Calculated properties

At the DFT (LDA) level, ordered Si0.25Ge0.75 [C2/m] shows a volume of 22 Å³/atom.

At the SevenNet-l3i5 (machine-learned potential) level, ordered W0.5Mo0.5N [Pmc21] (+1.5% (100) biaxial strain) shows a volume of 11 Å³/atom.

At the PET-MAD-S 1.6 (machine-learned potential) level, AlPb2PS6 [Fm-3m] shows a volume of 20 Å³/atom.

At the PBE+D3(BJ) level, BiSb3Se2Te4 [Cm] (+0.75% uniaxial strain along [010]) shows a volume of 30 Å³/atom.

At the MACE-MPA-0 (machine-learned potential) level, full-Heusler NbFe2Al [Fm-3m] shows a volume of 13 Å³/atom.

According to rVV10, 2H-aluminum nitride has a volume of 11 Å³/atom. In experiments on it, the volume is 10.43 Å³/atom (diffraction).

At the DFT-PBE level, ZnTe [F-43m] (+0.5% biaxial strain in the (001) plane) shows a volume of 30 Å³/atom. Experimentally, unstrained ZnTe (F-43m) has a volume of 28.22 Å³/atom (diffraction).

According to DFT-PBEsol, rhombohedral barium titanate [R3m] has a volume of 13 Å³/atom. Measurements on it find a volume of 12.84 Å³/atom (diffraction).